DFT results

At the PET-OMat-S (machine-learned potential) level, La2RuPd (Fm-3m) shows a V/N of 24 A^3/atom. Experimentally, MnRhSb (F-43m) has a volume of 19.34 Å³/atom (diffraction). At the BEEF-vdW level, half-Heusler MnRhSb shows a V/N of 19 A^3/atom. According to r2SCAN meta-GGA, TiTa2Si4Ge2 (P1) has a V/N of 15 A^3/atom. At the HSE06 hybrid DFT level, Hf3Te (I-4) shows a V/N of 22 A^3/atom. According to DFT-LDA, Zn3SiGe2C3S3 (P31m) has a V/N of 14 A^3/atom. According to PET-OMat-S (machine-learned potential), InGa5Al2As8 (C2) has a V/N of 24 A^3/atom. According to HISS, Cs2PdSe2 (Pbam) has a V/N of 33 A^3/atom. At the PET-MAD-S 1.6 (machine-learned potential) level, Rb2GeClI2Br (Immm) shows a V/N of 38 A^3/atom. At the EAM (force field) level, Ta5Mo (C2/m) shows a V/N of 18 A^3/atom. At the DFT (PBEsol) level, Ti4Ru8SnGe3 (Pm-3m) shows a V/N of 14 A^3/atom. At the r2SCAN meta-GGA level, SrLaGa2 (P21/m) shows a V/N of 30 A^3/atom. In the lab, ZrCo (Pm-3m) shows a volume of 16.29 Å³/atom (diffraction). At the EAM (force field) level, B2 ZrCo (remark: not the ground state) shows a V/N of 16 A^3/atom. At the rVV10 level, V4SeS7 (P3m1) shows a V/N of 18 A^3/atom. At the LDA+U level, Sr2ScCuO6 (Fm-3m) shows a V/N of 11 A^3/atom. At the SevenNet-l3i5+D3(BJ) (machine-learned potential) level, RbLiSnCl6 (P312) shows a V/N of 29 A^3/atom. According to DFT (PBEsol), Cs6AgAuO2 (P-6m2) has a V/N of 37 A^3/atom. According to N12, AgCuIn2Te2S2 (Fmm2) has a V/N of 27 A^3/atom. According to r2SCAN meta-GGA, LaZnSi (P63/mmc) has a V/N of 23 A^3/atom. According to WC, Mg4Cd3Hg3S2Se8 (Pm) has a V/N of 27 A^3/atom. At the PBEsol+D3 level, Mg3HgTe4 (P-43m) shows a V/N of 33 A^3/atom. According to DFT (PBEsol), TiPdAu2 (Pmmn) has a V/N of 16 A^3/atom. Experiment gives LaGe (Cmcm) a volume of 26.46 Å³/atom (diffraction). According to HSE06 hybrid DFT, LaGe (P21/m) has a V/N of 27 A^3/atom. At the DFT (PBEsol) level, V4Mo5 (C2/m) shows a V/N of 14 A^3/atom. According to HSE03, Na2GaBO4 (I-4) has a V/N of 11 A^3/atom.